When CuSe2 in #205 is calculated with DFT-r2SCAN, the atomic volume is 19 Å³/atom. In the lab, CuSe2 (Pnnm) shows a volume of 19.43 Å³/atom (diffraction).
We ran HSE06 + spin-orbit coupling on conduction electrons in alpha-WO3 in #130 and found that its thermopower S with 1e+18 carriers/cm³ at 900 K is -614 μV K⁻¹, its thermopower S with 1e+19 carriers/cm³ at 900 K is -416 μV K⁻¹, its thermopower S with 1e+20 carriers/cm³ at 900 K is -218 μV K⁻¹ and its thermopower S with 1e+21 carriers/cm³ at 900 K is -49 μV K⁻¹.